DFT results

Q: What does r2SCAN give for monoclinic Cl4 Cu4 I2 K1 Rb1 (No. 6)?
A: The conduction-band effective mass is 0.41 m_e.

Q: What does r2SCAN give for TiTaRe4 (F-43m)?
A: The DOS near E_F (about ±0.2 eV) is 1.201 states/eV per atom.

Task: estimate the LDA result for kotulskite (palladium monotelluride).
Answer: formation energy per atom -0.39 eV/atom
When it is measured, the formation enthalpy is -37.7 kJ/mol (kotulskite, 298.15 K).

Task: estimate the HSE06+D3(BJ) result for triclinic C20H10N4S2 (No. 2).
Answer: theoretical energy gap 1.17 eV

Task: estimate the AM05 result for L12 VPd3 (+0.5% biaxial strain in the (001) plane) (remark: doubtful).
Answer: average Fermi velocity 2.095 10⁵ m/s

Task: estimate the PET-OMat-S (machine-learned potential) result for hexagonal Ga1 Pt2 (No. 194).
Answer: formation energy per atom -0.49 eV/atom

Task: estimate the SevenNet-0 (machine-learned potential) result for Hf2Nb5 (I4/mmm).
Answer: lowest zone-center optical phonon frequency (negative if imaginary) 31.94 1/cm

Task: estimate the PET-OMat-S (machine-learned potential) result for rhombohedral Hf1 N5 Ta2 Ti2 (No. 166).
Answer: elastic constant C44 169.4 GPa, ν_VRH 0.317, longitudinal wave speed c_L in a polycrystal 6.262 km/s, polycrystalline transverse sound velocity 3.241 km/s and θ_D from elastic constants 493.3 K

Q: What does PBEsol give for tetragonal Cl1 F1 Rb1 (No. 139)?
A: The average volume per atom is 24.3 Å³/atom.

Task: estimate the r2SCAN result for Zr4MoGa (P4/mcc).
Answer: K_0 118 GPa

Task: estimate the LDA result for tetragonal Al3 Cu2 Ir1 (No. 123).
Answer: DOS near E_F (about ±0.2 eV) 0.327 states/eV per atom

Q: What does BEEF-vdW give for cubic Fe1 Ga4 Ir3 (No. 229)?
A: The formation energy per atom is -0.30 eV/atom.

Task: estimate the r2SCAN result for cubic Co1 Ge1 Mn2 (No. 216) (at 12 GPa) (remark: doubtful).
Answer: net magnetic moment μ 0.75 μ_B/atom
In experiments on Co1 Ge1 Mn2 (F-43m) at ambient pressure, the saturation moment per atom is 0.7475 μB (polycrystal, 5 K, SQUID).

Q: What does AK13 give for monoclinic Cd2 Mg1 O6 W1 (No. 14)?
A: The harmonic mean of the directional hole effective masses is 4.014 m_e and the median photon energy of the optical transitions is 6.138 eV.

Q: What does MACE-MPA-0 (machine-learned potential) give for trigonal Co2 Ni1 Si5 Ti1 (No. 156)?
A: The lowest zone-center optical phonon frequency (negative if imaginary) is 95.27 1/cm.

Q: What does vdW-DF3-opt1 give for trigonal Co1 Cu1 H6 K2 (No. 164) (remark: doubtful)?
A: The harmonic mean of the directional hole effective masses is 1.881 m_e.

Q: What does HSE12 give for tetragonal Ga1 Si1 Zr4 (No. 97) (at 6 GPa)?
A: The average volume per atom is 18.9 Å³/atom.

Q: What does HSE06 give for orthorhombic Cd2 Se3 Sn2 Te1 (No. 38)?
A: The DOS near E_F (about ±0.2 eV) is 0.142 states/eV per atom.

Task: estimate the vdW-DF-cx result for Mo3Pt2Cu3 (R32).
Answer: DOS near E_F (about ±0.2 eV) 0.556 states/eV per atom

Q: What does r2SCAN give for L11 PtCu (No. 166) (+0.8% biaxial strain in the (10-10) plane)?
A: The lattice constant c is 12.91 Å, the calculated density is 15.59 g/cm³, the average nearest-neighbor distance ⟨d_NN⟩ is 2.663 Å, the shortest Pt–neighbor distance in the first coordination shell is 2.663 Å, the maximum first-shell bond length around platinum is 2.739 Å and the strain component in the direction normal to (10-10) is -0.675 %.
When unstrained PtCu (L1_1 (rhombohedral, ordered), R-3m) is measured, a = 2.7, c = 12.9 Å. When unstrained PtCu (hongshiite, R-3m) is measured, the density is 15.75 g/cm³.

Q: What does rVV10 give for cubic carbon diselenide (CSe2) (No. 205) (at 1.5 GPa) (remark: without LO-TO splitting)?
A: The highest phonon wavenumber at q = 0 (without LO–TO splitting) is 1239 1/cm.

Task: estimate the r2SCAN result for rhombohedral Co2 Ni1 Sc4 Zn1 (No. 166) (+4.5% uniaxial strain along [1-100], other dimensions held) (remark: doubtful).
Answer: strain energy 16.41 meV/atom

Task: estimate the PBEsol result for In5Ga3P4As4 (Cm) (+1% biaxial strain in the (010) plane).
Answer: strain energy 1.955 meV/atom and average in-plane stress (σ_xx + σ_yy)/2 (tensile > 0) 1.315 GPa

Q: What does HSE06 give for trigonal Hg2 In2 Mg1 Sr1 (No. 164)?
A: The formation energy per atom is -0.33 eV/atom.

Task: estimate the PBEsol result for 2H-ScCuO2 (P63/mmc) (-0.75% uniaxial strain along [0001]).
Answer: strain energy 0.703 meV/atom and uniaxial stress (+ tensile, − compressive) -2.304 GPa

Task: estimate the PET-MAD-S 1.6 (machine-learned potential) result for orthorhombic As1 B5 N3 P1 (No. 44).
Answer: K_0 244 GPa

Task: estimate the HSE06 result for rhombohedral perovskite BiAlO3 (+1.2% uniaxial strain along [11-20]).
Answer: theoretical minimum direct band gap 4.103 eV, harmonic mean of the directional hole effective masses 1.842 m_e, strain energy 0.895 meV/atom and uniaxial stress (+ tensile, − compressive) 2.358 GPa

Task: estimate the PET-MAD-S 1.6 (machine-learned potential) result for cubic cesium tetrathioarsenate (Cs3AsS4) (No. 217).
Answer: lowest zone-center optical phonon frequency (negative if imaginary) 32.26 1/cm

Task: estimate the HSE06 result for trigonal C6 Si3 Ta2 Ti1 (No. 156).
Answer: DOS near E_F (about ±0.4 eV) 0.257 states/eV per atom

Q: What does MS-PBEl give for monoclinic As1 Cu3 S3 Se1 (No. 8)?
A: The DOS near E_F (about ±0.2 eV) is 0.108 states/eV per atom.

Q: What does LDA give for trigonal Nb1 S5 Te1 W2 (No. 156)?
A: The theoretical energy gap is 0.00 eV.

Task: estimate the PBEsol+D3(BJ)-ATM result for tetragonal K4 O5 W1 (No. 79) (+1% biaxial strain in the (110) plane).
Answer: strain energy 0.742 meV/atom and average in-plane stress (σ_xx + σ_yy)/2 (tensile > 0) 0.720 GPa